First-principles data

compound & space group & case & experimental value & theory & theoretical bandgap energy [eV] \\
\hline
monoclinic BaAg$_2$TiF$_8$ & P2/m, monoclinic & 4 GPa & - & hybrid DFT (HSE06) & 3.47 \\
cubic ordered BaHf$_{0.5}$Zr$_{0.5}$O$_3$ & Fm$\bar{3}$m, cubic & (001) plane strained biaxially by -3% & - & RS-DDH & 5.26 \\
Heusler Co2MnGa & Fm-3m & -2% biaxial strain in the (111) plane & unstrained Co2MnGa (Fm-3m): band gap = 0 eV (a metal, no gap) & DFT-PBEsol & 0.00 \\
tetragonal ordered MgS$_{0.8}$Te$_{0.2}$ & I$\bar{4}$m2, tetragonal & (001) plane strained biaxially by +2% & - & HISS & 3.10 \\
hexagonal lithium niobite & P6$_3$/mmc, hexagonal & - & - & PBEsol+DMFT & 1.84 \\
trigonal SrMgCu$_2$Zn$_2$ & P$\bar{3}$m1, trigonal & - & - & hybrid DFT (HSE06) & 0.00 \\
monoclinic PtPdIn & C2/m, monoclinic & [010]–[001] shear strain: +1.8% & - & HISS & 0.00 \\
Sr8RuIr3 & Pm-3m & +2% uniaxial strain along [111] & - & hybrid DFT (HSE06) & 0.00 \\
In2Ge2Te7 & Fd-3m & - & - & vdW-DF2 & 0.00 \\
tetragonal SrRhIrGe$_2$ & I$\bar{4}$m2, tetragonal & - & - & DFT-PBEsol & 0.00 \\
rhombohedral YGaCO & R$\bar{3}$m, rhombohedral & - & - & DD-r²SCANH & 1.81 \\
rhombohedral silver aluminum disulfide & R$\bar{3}$m, rhombohedral & - & AgAlS2 (chalcopyrite, I-42d): band gap = 3.13 eV & r²SCAN50 & 5.12 \\